formula; space group; system; functional; result; measured
Cu4Pd5(110) surface; I4/mmm, #139; t_film = 5.7 Å; HSE06; E_vac − E_F 5.09 eV; -
MoV11(001) surface; Immm, #71; t_film = 19.0 Å; LDA; mean density of states in a window of roughly ±0.2 eV centred on E_F 1.593 states/eV per atom; -
delafossite CuScO2(11-20) surface; R-3m, #166; t_film = 4.8 Å; HSE06; calculated band gap 3.30 eV; bulk CuScO2 (3-layer polytype, R-3m): optical gap 3.88 eV (powder, UV-vis absorption spectra)
GaCr8Ta3; P3m1, #156; neutral vacancy on the Ta sublattice (next to 12 Cr, 3 Ga and 1 Ta), 36-atom host supercell; r2SCAN; "mean outward relaxation of the nearest neighbours around the defect -0.013 Å; maximum change in position of a host atom 0.032 Å"; -
VTi2Si6(001) surface; C222, #21; t_film = 19.4 Å; r2SCAN; mean density of states in a window of roughly ±0.2 eV centred on E_F 0.428 states/eV per atom; -
ordered ZnSe0.5Te0.5; P3m1, #156; -; HSE06; "calculated maximum gap around the Fermi energy 1.428 eV; calculated energy gap between occupied and unoccupied states 1.428 eV"; ZnSe0.5Te0.5 (alloy, F-43m): band gap 2.3 eV
Fe2BaH6(10-11) surface; P6/mmm, #191; t_film = 9.2 Å; PBEsol+DMFT; "largest paramagnetic-state d-shell local moment at long times 2.545 μ_B; largest instantaneous d-shell moment m_inst 2.724 μ_B"; -
Co5WTi3Ta3; Imm2, #44; -; r2SCAN; "mean density of states in a window of roughly ±0.4 eV centred on E_F 0.642 states/eV per atom; spin polarisation near the Fermi level 64.16 %; highest spin magnetic moment among all atomic sites 1.430 μ_B"; -